Compound; Symmetry; System; experimental value; Theory; Remark; Top optical phonon [cm-1]
BeTe; F-43m; -; BeTe (F-43m): highest zone-centre phonon 461 cm⁻¹ (film, Raman scattering); r2SCAN; without LO-TO splitting; 456
InGa2Te2Se; Cm; -3% biaxial strain in the (001) plane; -; r2SCAN+D3(BJ); without LO-TO splitting; 286